Simulation summary

r2SCAN+rVV10 predicts that MgCdHg4Se2Te4 (C2) has an orientationally averaged effective hole mass (harmonic average) of 0.552 m_0. optB88-vdW predicts that chalcopyrite CuGaTe2 (ε_[100] = -1.5%, uniaxial) has an orientationally averaged effective hole mass (harmonic average) of 0.110 m_0. Measurements on CuGaTe2 (I-42d) find a hole mass of 0.65 m_e (powder, doped, 300 K, density-of-states mass from measured Seebeck and Hall data). GGA-PBEsol predicts that LiAgNaTaTe4 (P222, #16) (remark: doubtful) has an orientationally averaged effective hole mass (harmonic average) of 0.831 m_0. GGA-PBEsol predicts that Cd3BeS2Te2 (Pm, #6) (+1.5% (001) biaxial strain, out-of-plane dimension fixed) has an orientationally averaged effective hole mass (harmonic average) of 0.215 m_0, an elastic strain energy of 3.794 meV/atom and a mean biaxial stress (tension positive) of 1.708 GPa. r²SCAN predicts that 33R-SiC (R3m, #160) (+1.2% biaxial strain parallel to (10-10)) has an orientationally averaged effective hole mass (harmonic average) of 0.669 m_0, an elastic strain energy of 5.158 meV/atom and a mean biaxial stress (tension positive) of 6.642 GPa. Measurements on unstrained SiC (phase not stated) find a hole mass of 1 m_e. LDA gives C4H5N3O2 (P1) (+2% uniaxial strain along [010], other dimensions held) an orientationally averaged effective hole mass (harmonic average) of 1.741 m_0. PBEsol+SOC gives Gd2CN2O2 (P-3m1, #164) an orientationally averaged effective hole mass (harmonic average) of 2.737 m_0, a highest spin magnetic moment among all atomic sites of 6.738 μ_B and a maximum absolute site-resolved orbital moment m_orb of 0.015 μ_B. r²SCAN gives BaNb6O16 (Amm2) (remark: doubtful) an orientationally averaged effective hole mass (harmonic average) of 2.316 m_0.